According to rev-vdW-DF2, Sn4S7Se (space group P3m1) has an E_f of -0.5 eV/atom.
At the GGA-PBE level, CsBiF6 (cesium hexafluorobismuthate) (space group R-3) ((0001)-plane biaxial strain: +0.5%) shows a strain energy Es of -0.178 meV per atom and a mean in-plane normal stress in the tension-positive convention of 0.127 GPa.
According to GGA-PBE, magnesium zinc oxide (Mg5ZnO6) (space group C2/m) ((010)-plane biaxial strain: +0.75%) has a calculated lowest direct band-gap energy E_dir of 3.407 eV.
According to PBE+U, sodium nickel oxide (NaNi2O3) (space group C2/m) has an atomic volume of 10 Å³ per atom.
At the GGA-PBEsol level, the Ni-Al compound Ni3Al2 (space group P4/mmm) shows a N(E) within ~0.2 eV of EF of 0.653 states/eV per atom, a spin polarisation near the Fermi level of -9.62 % and a maximum local spin moment of 0.179 μB.
According to PBE+U, barium aluminum tin oxide (Ba3Al2SnO8) (space group Cm) has a calculated band gap Eg of 2.0 eV.
According to DFT-LDA, SbSBr (antimony sulfobromide) (space group Pnma) has an atomic volume of 25 Å³ per atom. In the lab, it shows a volume of 26.01 Å³/atom (diffraction).
According to PET-OMAD-S (machine-learned potential), zirconium hafnium silicide (ZrHfSi2) (space group Pmmn) (remark: without LO-TO splitting) has a highest phonon wavenumber at q = 0 (without LO–TO splitting) of 358 cm⁻¹.
According to MACE-MPA-0 (machine-learned potential), TiSiO4 (titanium orthosilicate) (space group P6_3mc) (remark: doubtful: the cell's symmetry or starting geometry may have kept it from a lower structure) has an atomic volume of 21 Å³ per atom.
At the GGA-PBEsol level, Na3Sb (space group Pmm2) (at 2 GPa) shows an atomic volume of 25 Å³ per atom. Experimentally, Na3Sb (P63/mmc) at ambient pressure has a volume of 29.48 Å³/atom (diffraction).
According to PBE+D3(BJ), a freestanding sheet of GeS (germanium monosulfide) has a valence band maximum below the vacuum level of 4.8 eV.
At the GGA-PBE level, Al6C3O2 (space group R-3m) (using the Al6C3N2 cell parameters) shows an average nearest-neighbor distance ⟨dNN⟩ of 1.957 Å and a ⟨d⟩ from the O site to its 4 NNs of 1.975 Å.
According to LAK, CrTe2 (chromium ditelluride) (space group Pa-3) (spin polarisation off) (remark: doubtful) has a N(E) within ~0.4 eV of EF of 1.090 states/eV per atom.
According to optB88-vdW, tungsten molybdenum oxide (WMoO6) (space group P2_1/m) has a conduction-band effective mass of 0.59 m_0.
At the GGA-PBE level, Tl3AsS3 (space group R3m) (at 1.5 gigapascals) shows an atomic volume of 27 Å³ per atom. Experimentally, Tl3AsS3 (R3m) at ambient pressure has a volume of 26.41 Å³/atom (diffraction).
At the PBE+D3(BJ) level, Ti2Sn3S5Se5 (space group P3m1) ((0001)-plane biaxial strain: -1.5%) shows a lattice parameter along the a axis of 3.589 Å, a lattice parameter c of 29.52 Å, a crystallographic density Dx of 5.076 g/cm^3, an average nearest-neighbor distance ⟨dNN⟩ of 2.563 Å, a minimum first-shell distance around S of 2.431 Å and a first-shell S bond distance (max.) of 2.567 Å.